Formula, Symmetry, Case, Method, Remark, Result, lab value
phenacite-type germanium(IV) nitride, -, "(0001) surface plane, d_slab = 4.6 Å", GGA-PBEsol, -, mean distance to the nearest neighbour 1.786 Å; distance between the film's outermost nuclei 3.840 Å; shortest distance between two atoms 1.729 Å, -
Al₂AsI, "Cm, no. 8", -, DFT-LDA, -, density of states within about 0.4 eV of the Fermi level 0.143 states/eV per atom, -
SnGe, "R-3m, no. 166", -, GGA-PBEsol, doubtful: it includes the strain energy of another functional's geometry, formation energy 0.0 eV per atom, -
titania, "Pnma, no. 62", "(001) surface plane, d_slab = 9.0 Å", r²SCAN, -, ionization potential 6.9 eV, "TiO2 (P42/mnm): ionisation energy 7.57 eV (single crystal, (001) face, UPS work function plus XPS valence-band edge)"
alpha-germanium monotelluride, -, "Sb_Ge, on 1 of 16 sublattice sites", GGA-PBEsol, doubtful, substitution energy 0.5 eV, -
α-quartz germania, "P3₂21, no. 154", "(0001) surface plane, d_slab = 5.7 Å", r2SCAN+D3(BJ), doubtful: it includes the strain energy of another functional's geometry, surface energy 2.0 J/m², -
sodium selenate, "Fddd, no. 70", "V_Na⁰, 28 atoms per supercell", GGA-PBE, -, net spin moment of the cell 1 μB; largest spin moment on one atom 0.060 μB, -
Mo₃Se₅S, -, two-dimensional (2D) nanosheet, GGA-PBE, doubtful: the cell and its end members may not have kept one structure, energy of mixing from MoS2 and MoSe2 as such sheets 0.154 meV/atom, -
YTiGe, "P4/nmm, no. 129", "(100) surface plane, d_slab = 10.0 Å", PET-OMat-S (machine-learned potential), -, surface energy 1.5 J/m², -
AlInO₃, "R3c, no. 161", "(11-20) surface plane, d_slab = 10.3 Å", GGA-PBEsol, -, surface energy 1.4 J/m², -
Mg2CdZnO4, P3m1, -, SevenNet-l3i5 (machine-learned potential), without LO-TO splitting, highest zone-center phonon frequency 580 cm⁻¹, -
Si₃Ge₃N₈, "R-3m, no. 166", -, DFT-LDA, doubtful: it includes the strain energy of another functional's geometry, energy of mixing from Si3N4 and Ge3N4 in the Fd-3m structure -30.05 meV/atom, -
LuGaO₃, "R3c, no. 161", -, GGA-PBE, doubtful: it includes the strain energy of another functional's geometry, formation energy -2.6 eV per atom, -
Mg₅S₃Se₂, "Cm, no. 8", "(010) surface plane, d_slab = 8.2 Å", PET-MAD-S 1.6 (machine-learned potential), -, surface energy 0.6 J/m², -
LiCoO2, P4/mmm, "F substituting for O (next to 2 Co and 4 Li), 12.5% F", DFT-LDA, -, density of states within about 0.4 eV of the Fermi level 0.687 states/eV per atom; spin polarisation near the Fermi level -68.68 %; net spin moment of the cell 6.834 μB; largest spin moment on one atom 2.159 μB, -
Ni₃Al₄, "C2/m, no. 12", "(001) surface plane, d_slab = 13.6 Å", BLYP, -, work function 3.7 eV, -
FeCoSi₄, "R-3m, no. 166", "(11-20) surface plane, d_slab = 3.8 Å", GGA-PBEsol, doubtful, work function 4.8 eV, -
BiSbTe₃, "P2/m, no. 10", "two-dimensional (2D) nanosheet, 2L", HSE06@PBE, -, theoretical band gap 0.7 eV, -
Al₂AsSb, "Cm, no. 8", "V_As⁰ (site 2 of 2), 32 atoms per supercell", GGA-PBE, -, mean outward shift of the defect site's first shell of neighbours -0.221 Å; largest shift of a host atom 0.828 Å, -
L10 NiPt, "P4/mmm, no. 123", "(101) surface plane, d_slab = 4.3 Å", r²SCAN, -, density of states within about 0.2 eV of the Fermi level 0.929 states/eV per atom; spin polarisation near the Fermi level -61.93 %; largest spin moment on one atom 1.138 μB, -
boron nitride, "Cmc2₁, no. 36", "V_N⁰, biaxially strained by -3% in the (10-10) plane, supercell of 32 atoms, nitrogen-rich", GGA-PBE, doubtful: it includes the strain energy of another functional's geometry, formation energy 7.3 eV, -
Bi₃SbSe₂Te₄, "Cm, no. 8", -, HSEsol, -, theoretical band gap 0.5 eV, -
HgMg₃S₂Se₂, "P3m1, no. 156", "(11-20) surface plane, d_slab = 8.3 Å", r2SCAN+D3(BJ), doubtful: it includes the strain energy of another functional's geometry, surface energy 0.6 J/m², -
Ga₃AlP₄, "P-4m2, no. 115", "Si_P (next to 4 Ga), on 1 of 16 sublattice sites", BLYP, doubtful, net spin moment of the cell 0.257 μB; largest spin moment on one atom 0.083 μB, -